Simulation summary

Crystal, Space group, System, Functional, Remark, Total magnetic moment per atom [μB per atom], lab value
Pb2CoZnS4, P4/mmm, at 3 GPa, r2SCAN, -, 0.21, -
Na2NiO2, "I4/mmm, #139", -, r2SCAN, not the ground state, 0.40, -
TiV2Si2C5, "R3m, #160", using the TiMo2Si2C5 cell parameters, vdW-DF2, -, 0.07, -
NiFe7, "Cmmm, #65", using the NiCu7 cell parameters, WC, -, 2.25, -
Ni3Fe, "R-3m, #166", -, PBEsol, -, 1.06, "Fe0.25Ni0.75 (Pm-3m): saturation moment per atom = 1.22 μB (single crystal, 300 K, atomically ordered, volume magnetization)"
cubic Rb2MnF6, -, -, PBE, -, 0.33, -
Li2V4O9, "C2/c, #15", -, PBE+U, -, 0.27, -
MnZnTe2, Cm, -, LDA, -, 0.00, -
TiV3O8, "P2/m, #10", under 15 GPa pressure, rSCAN, -, 0.25, -
MnGa4, "Im-3m, #229", "biaxially strained by +3.6% in the (001) plane, cell otherwise fixed", PBE, -, 0.00, -
Co2PtPd, "Pmmm, #47", -, PBE, -, 1.13, -
face-centered cubic Ni, -, -, r2SCAN, -, 0.68, saturation moment per atom = 0.604 μB (extrapolated to 0 K)
FePt, Pm-3m, -, PBEsol, not the ground state, 1.71, "FePt (L1_0, P4/mmm): saturation moment per atom = 1.7 μB (approximate value, magnetometry)"
LaCo2As2, "I4/mmm, #139", -, LDA, -, 0.33, "saturation moment per atom = 0.2 μB (single crystal, 2 K, magnetization against field)"
stannite-type Cu2MnSnS4, -, "biaxially strained by +1.5% in the (100) plane, cell otherwise fixed", WC, -, 0.62, "unstrained Cu2MnSnS4 (I-42m): saturation moment per atom = 0.5875 μB (in a saturating field, 1.4 K, vibrating-sample magnetometry)"
SmY, P63/mmc, -, PW91, not the ground state, 3.31, -
Li2GdLaSi3, "Cmcm, #63", -, PBE+U, -, 1.01, -
RbVCl3, P63/mmc, +2.25% biaxial strain in the (0001) plane, r2SCAN, -, 0.60, -
CoAgAl2, "P4mm, #99", -, r2SCAN, -, 0.25, -
Ir2Co3Ni, "C2/m, #12", "[001] axis strained by +2.4%, remaining dimensions unchanged", PBE, -, 1.02, -
Co2PCl, "P3m1, #156", -, PBEsol, -, 0.50, -
calcite-type NiCO3, -, ferromagnetic, PBEsol+U, -, 0.40, -
Cr3MnS4, P2/m, -, PBEsol, not the ground state, 1.27, -
Fe3PtNi2, C2/m, -, revPBE, -, 1.66, -
MnFe3, "P2/m, #10", -, WC, -, 1.86, -
Ba4HfCr3O12, "Cmmm, #65", -, PBE+U, -, 0.30, -
Y2CoTiO6, "P4/mmm, #123", -, PBEsol, -, 0.07, -
BaMn2As2, I4/mmm, "+1% biaxial strain in the (001) plane, other dimensions held", LDA, -, 0.00, -
FeSbO4, "F222, #22", "biaxially strained by +2.4% in the (100) plane, cell otherwise fixed", PBE+U, -, 0.00, -
FeScO3, "R32, #155", -, PBEsol0, -, 0.00, -
CoPt3Ni2Si3, "I-4m2, #119", -, TPSS, -, 0.07, -
Fe2TiO5, "Cmc21, #36", "[100] axis strained by +3%, remaining dimensions unchanged", revPBE, -, 0.00, -